Calculated properties

We ran DFT (LDA) on ordered Ge$_{1.5}$Si$_{1.5}$N$_4$ [Imm2] (-1.5% (001) biaxial strain) and found that its unit-cell edge length a is 5.510 Å, its unit-cell parameter b is 5.534 Å, its lattice parameter c is 8.027 Å, its density ρ is 5.620 g/cm³, its mean nearest-neighbour (NN) spacing is 1.831 Å and its shortest Ge–neighbor distance in the first coordination shell is 1.829 Å. We ran DFT-PBE on ferroelectric orthorhombic ZrO$_2$ and found that its unit-cell edge length a is 5.325 Å, its unit-cell parameter b is 5.103 Å, its lattice parameter c is 5.131 Å, its density ρ is 5.870 g/cm³, its mean nearest-neighbour (NN) spacing is 2.079 Å and its shortest Zr–neighbor distance in the first coordination shell is 2.048 Å. Measurements on it find a = 5.26, b = 5.068, c = 5.077 Å (diffraction, on the paper's own axes). Measurements on ZrO2 (baddeleyite, P21/c) find a density of 5.82 g/cm³ (measured specific gravity, natural mineral). When ordered GeS$_{0.25}$Se$_{0.75}$ [Pm] (+3.6% (001) biaxial strain) is calculated with rev-vdW-DF2, the unit-cell edge length a is 9.040 Å, the unit-cell parameter b is 3.978 Å, the lattice parameter c is 10.73 Å, the density ρ is 4.816 g/cm³, the mean nearest-neighbour (NN) spacing is 2.544 Å and the shortest Se–neighbor distance in the first coordination shell is 2.571 Å. When GeSi$_2$O$_6$ [C222] (-1% [001] uniaxial strain) is calculated with DFT-PBE, the unit-cell edge length a is 5.216 Å, the unit-cell parameter b is 9.187 Å, the lattice parameter c is 5.667 Å, the density ρ is 2.749 g/cm³, the mean nearest-neighbour (NN) spacing is 1.647 Å and the ⟨ε$_⊥$⟩ is 0.432 %. We ran DFT-PBEsol on PbAl$_2$ZrO$_6$ [Imm2] (-4.5% (010) biaxial strain) and found that its unit-cell edge length a is 5.130 Å, its unit-cell parameter b is 7.858 Å, its lattice parameter c is 5.027 Å, its density ρ is 7.349 g/cm³, its mean nearest-neighbour (NN) spacing is 1.925 Å and its shortest Pb–neighbor distance in the first coordination shell is 2.293 Å. When ordered WSe$_{0.5}$Te$_{1.5}$ [Pm] (+1.5% [010] uniaxial strain) is calculated with r²SCAN+D3(BJ), the unit-cell edge length a is 6.172 Å, the unit-cell parameter b is 3.488 Å, the lattice parameter c is 13.97 Å, the density ρ is 9.173 g/cm³, the mean nearest-neighbour (NN) spacing is 2.681 Å and the shortest Se–neighbor distance in the first coordination shell is 2.521 Å. When Zr$_6$FeTe$_2$ [P$\bar{6}$2m] is calculated with DFT-PBE, the unit-cell edge length a is 7.834 Å, the lattice parameter c is 3.599 Å, the density ρ is 7.451 g/cm³, the mean nearest-neighbour (NN) spacing is 2.816 Å, the shortest Fe–neighbor distance in the first coordination shell is 2.598 Å and the maximum first-shell bond length around iron is 2.598 Å. Experiment gives it a = 7.757, c = 3.625 Å (powder XRD). When ordered BaZr$_{0.5}$Ti$_{0.5}$O$_3$ [Pmm2] (+2% (001) biaxial strain) is calculated with DFT-PBE, the unit-cell edge length a is 4.221 Å, the unit-cell parameter b is 8.350 Å, the lattice parameter c is 4.154 Å, the density ρ is 5.781 g/cm³, the mean nearest-neighbour (NN) spacing is 2.170 Å and the shortest Ti–neighbor distance in the first coordination shell is 1.819 Å. We ran PBE+D3(BJ) on ordered GaTe$_{0.25}$Se$_{0.75}$ [P3m1] (+2.4% (0001) biaxial strain) and found that its unit-cell edge length a is 3.949 Å, its lattice parameter c is 15.70 Å, its density ρ is 5.038 g/cm³, its mean nearest-neighbour (NN) spacing is 2.502 Å, its shortest Ga–neighbor distance in the first coordination shell is 2.443 Å and its maximum first-shell bond length around gallium is 2.641 Å. We ran DFT-PBE on ordered Ta$_{1.5}$Nb$_{0.5}$O$_5$ [Pm] (+0.5% [001] uniaxial strain) and found that its unit-cell edge length a is 6.849 Å, its unit-cell parameter b is 3.885 Å, its lattice parameter c is 7.774 Å, its density ρ is 6.668 g/cm³, its mean nearest-neighbour (NN) spacing is 1.943 Å and its shortest O–neighbor distance in the first coordination shell is 1.871 Å. We ran PBE+U on Zn$_2$V$_3$CoO$_8$ [Cmc2$_1$] and found that its unit-cell edge length a is 5.919 Å, its unit-cell parameter b is 10.49 Å and its lattice parameter c is 10.00 Å. We ran DFT-PBEsol on MgPb$_2$Se$_2$Te [Imm2] and found that its unit-cell edge length a is 4.212 Å, its unit-cell parameter b is 6.168 Å, its lattice parameter c is 12.80 Å, its density ρ is 7.233 g/cm³, its mean nearest-neighbour (NN) spacing is 2.885 Å and its shortest Pb–neighbor distance in the first coordination shell is 2.957 Å. We ran DFT-PBE on Sc2InGaO6 [Cm] (+1.5% uniaxial strain along [010]) and found that its unit-cell edge length a is 11.47 Å, its unit-cell parameter b is 3.265 Å, its lattice parameter c is 7.106 Å, its density ρ is 4.829 g/cm³, its mean nearest-neighbour (NN) spacing is 1.991 Å and its shortest In–neighbor distance in the first coordination shell is 2.045 Å. We ran DFT-PBEsol on ordered InAs$_{0.5}$Sb$_{0.5}$ [R3m] (+2% [1$\bar{1}$00] uniaxial strain) and found that its unit-cell edge length a is 4.521 Å, its lattice parameter c is 43.54 Å, its density ρ is 5.590 g/cm³, its mean nearest-neighbour (NN) spacing is 2.702 Å, its shortest In–neighbor distance in the first coordination shell is 2.634 Å and its maximum first-shell bond length around indium is 2.830 Å. When ordered Sn$_{0.25}$Ge$_{0.5}$Si$_{0.25}$O$_2$ [Pmmm] (+1.5% (001) biaxial strain) is calculated with DFT-PBE, the unit-cell edge length a is 2.988 Å, the unit-cell parameter b is 6.463 Å, the lattice parameter c is 6.409 Å, the density ρ is 5.636 g/cm³, the mean nearest-neighbour (NN) spacing is 1.914 Å and the shortest O–neighbor distance in the first coordination shell is 1.866 Å. We ran DFT-PBEsol on CdCO [I212121] (+1% biaxial strain in the (001) plane) and found that its unit-cell edge length a is 3.763 Å, its unit-cell parameter b is 6.498 Å, its lattice parameter c is 8.571 Å, its density ρ is 4.451 g/cm³, its mean nearest-neighbour (NN) spacing is 1.678 Å and its shortest C–neighbor distance in the first coordination shell is 1.430 Å.